{"compound": "AgAlPtRh", "space_group": "F-43m, No. 216", "method": "LAK", "calculated E_g [eV]": 0.00}
{"compound": "AgAlHfNi", "space_group": "F-43m, No. 216", "system": "with the lattice vectors of TiNiAgAl", "method": "DFT (LDA)", "density of states N(E) averaged over approximately E_F ± 0.2 eV [states/eV per atom]": 0.348, "average Fermi velocity [10⁵ m/s]": 3.114, "largest atomic spin magnetic moment [μ_B]": 0.000}
{"compound": "O3SrV", "space_group": "P2_1/m, No. 11", "method": "DFT (r2SCAN)", "cell volume per atom [A^3/atom]": 15.1, "measured": "O3SrV (Pm-3m): volume 11.35 Å³/atom (diffraction)"}
{"compound": "Al3BaCu6Eu2", "space_group": "C2/m, No. 12", "system": "(010) in-plane biaxial strain of +3.6%", "method": "PET-OMat-S (machine-learned potential)", "cell volume per atom [A^3/atom]": 22.1}
{"compound": "CdHgMgS3", "space_group": "P3m1, No. 156", "method": "HSE06@PBE", "calculated direct band gap [eV]": 1.713}
{"compound": "Cu2HgSe4Sn", "space_group": "Pmm2, No. 25", "method": "hybrid DFT (HSE06)", "calculated E_g [eV]": 0.00, "measured": "Cu2HgSe4Sn (tetragonal, I-42m): band gap 0.17 eV"}
{"compound": "Pd2Pt7", "space_group": "P-31m, No. 162", "method": "optB88-vdW", "remark": "doubtful: it includes the strain energy of another functional's geometry", "formation energy [eV per atom]": -0.01}
{"compound": "Co4Pd3Ni3", "space_group": "P3m1", "system": "-2% uniaxial strain along [11-20]", "method": "BEEF-vdW", "density of states N(E) averaged over approximately E_F ± 0.2 eV [states/eV per atom]": 1.151, "spin polarization P close to the Fermi level [%]": -70.38, "largest atomic spin magnetic moment [μ_B]": 1.843}